| crystal | space group | functional | estimated position of the lowest-energy 4f–5d absorption of trivalent cerium [eV] |
|---|---|---|---|
| orthorhombic CaSrBN$_{2}$Cl | Pnma, orthorhombic | PBEsol ΔSCF, scaled to measurement | 2.88 |